Computed values

orthorhombic barium indate, -2.25% [100] uniaxial strain by PBEsol -> energy difference ΔE with respect to the unstrained lattice 2.411 meV atom⁻¹, uniaxial stress (tension positive) -1.972 GPa
rock-salt lithium hydride, applied [110]–[001] shear of +1.8% by PBEsol -> lowest Γ-point phonon frequency excluding acoustic modes (imaginary reported as negative) 628.4 cm⁻¹, mean clamped-ion dielectric constant 4.717, n_∞ (orientational average) 2.172 [expt.: unstrained LiH (Fm-3m): electronic permittivity = 3.6 (table mostly at 300 K), refractive index = 1.9847 (at 589.2 nm, 298 K, prism refraction)]
double perovskite Ba2MgWO6 (Fm-3m) by PBE -> ε_s 23.6 [expt.: static permittivity = 19 (complex perovskite, at microwave frequency)]
sodium bismuth titanate (P4mm) by PBE (remark: doubtful) -> effective mass of electrons 0.82 m₀